First-principles data

At the SCAN level, Cu<sub>2</sub>CaO<sub>2</sub> (space group I4<sub>1</sub>/amd, no. 141) shows a calculated min. direct gap of 1.820 eV. At the DFT (PBE) level, ordered ZnS<sub>0.5</sub>Se<sub>0.5</sub> (space group P3m1, no. 156) (+3% isotropic strain within the (0001) plane) shows a calculated min. direct gap of 1.471 eV. At the LAK level, Ag<sub>2</sub>KPS<sub>4</sub> (space group I-42m, no. 121) shows a calculated min. direct gap of 2.192 eV. According to mBJ, HfZr<sub>2</sub>Sr<sub>3</sub>O<sub>9</sub> (space group P4/mmm, no. 123) has a calculated min. direct gap of 4.821 eV. According to DFT (PBE), Y2TaNO8 (space group Cm) has a calculated min. direct gap of 0.613 eV. According to DFT (PBEsol), ordered SrI<sub>0.25</sub>Br<sub>1.75</sub> (space group Cm, no. 8) (in the Ca<sub>4</sub>IBr<sub>7</sub> lattice) has a calculated min. direct gap of 4.079 eV. At the HSE06@PBE level, molybdenum trioxide-II (space group P2<sub>1</sub>/m, no. 11) (uniaxial [010] strain of +1.6%, laterally clamped) shows a calculated min. direct gap of 4.261 eV. Experiment gives MoO3 (orthorhombic alpha-MoO3, Pnma) a smallest direct gap of 3.2 eV (nanostructure, diffuse reflectance spectroscopy). At the HSE06@PBE level, GaAlAs2 (space group P3m1) (+2.4% biaxial strain in the (0001) plane) shows a calculated min. direct gap of 1.329 eV. According to DFT-LDA, trigonal K<sub>1.5</sub>Na<sub>0.5</sub>SeO<sub>4</sub> has a calculated min. direct gap of 3.776 eV. According to DFT (PBE), a nanosheet of ordered MoSe<sub>0.5</sub>Te<sub>1.5</sub> (-1% uniaxial strain along the shortest lattice vector) has a calculated min. direct gap of 1.165 eV. According to DFT (PBEsol), CuScSrS<sub>3</sub> (space group Cmcm, no. 63) (in the SrLuCuS<sub>3</sub> lattice) has a calculated min. direct gap of 1.073 eV. At the PBE0 level, HgCdSe2 (space group P3m1) shows a calculated min. direct gap of 1.029 eV. At the GW (G0W0 from PBE) level, Mo2SSe2Te (space group P3m1) (-1.5% biaxial strain in the (0001) plane) (remark: doubtful) shows a calculated min. direct gap of 1.280 eV. According to DFT (PBEsol), a nanosheet of AlTe (aluminum monotelluride) has a calculated min. direct gap of 1.890 eV. At the DFT (PBE) level, silicon clathrate VIII shows a calculated min. direct gap of 1.446 eV. In experiments on Si (phase not stated), the smallest direct gap is 3.4 eV (4.2 K, at the Γ point). At the WC level, Pb2TeS (space group R-3m) (+2% uniaxial strain along [11-20]) shows a calculated min. direct gap of 0.396 eV.